First-principles data

[vdW-DF3-opt1] 1T-titanium(IV) sulfide, -2% uniaxial strain along [11-20]: atomic volume = 18.1 Å^3/atom; vs experiment: unstrained TiS2 (P-3m1): volume = 19.14 Å³/atom (diffraction)
[BEEF-vdW] SnBeSe₂ (P6₃mc): frequency of the lowest Γ-point optical mode (negative values denote imaginary frequencies) = 17.41 cm⁻¹
[DFT-r2SCAN] PbZn3Se3Te (R3m): atomic volume = 27.7 Å^3/atom
[DFT-r2SCAN] Ti₃WZn₂ (P4/mmm), on the lattice of Ti3WAl2: electrical resistivity at 300 K = 39.2 micro-ohm cm
[DFT-r2SCAN] Ca₃NSb (P6₃/mmc): me* = 0.45 m_e
[DFT-PBEsol] ZrTa₂TiB₄ (Pmm2): electrical resistivity at 300 K = 14.7 micro-ohm cm
[DFT-HSE06] CoPtF₆ (R3̄), -0.8% biaxial strain in the (10-10) plane: maximum site-projected spin moment = 2.739 μ_B, strain energy Es = 0.406 meV atom⁻¹, average in-plane normal stress (+ tensile, − compressive) = -0.623 GPa
[DFT-PBEsol] Sc₃SiC (Pm3̄m): atomic volume = 16.8 Å^3/atom
[DFT-HSE06] K₃Br₂ClF₆ (C2/m): atomic volume = 24.2 Å^3/atom
[DFT (LDA)] CuSiSO₂ (Pmc2₁): DOS within ~0.4 eV of EF = 0.345 states/eV per atom, maximum site-projected spin moment = 0.000 μ_B
[PBEsol+DMFT] NiAs-type nickel monotelluride: maximum long-time d-shell magnetic moment in the paramagnetic phase = 0.107 μ_B, maximum equal-time d-shell moment = 0.985 μ_B, ratio of the quasiparticle effective mass to the band mass = 1.373
[DFT-PBEsol] Ba2SrCu3O6 (C2/m), +2.4% biaxial strain in the (100) plane (remark: doubtful: the average over energy may be far from the value at the Fermi level itself, and can even change the other way): DOS within ~0.4 eV of EF = 0.338 states/eV per atom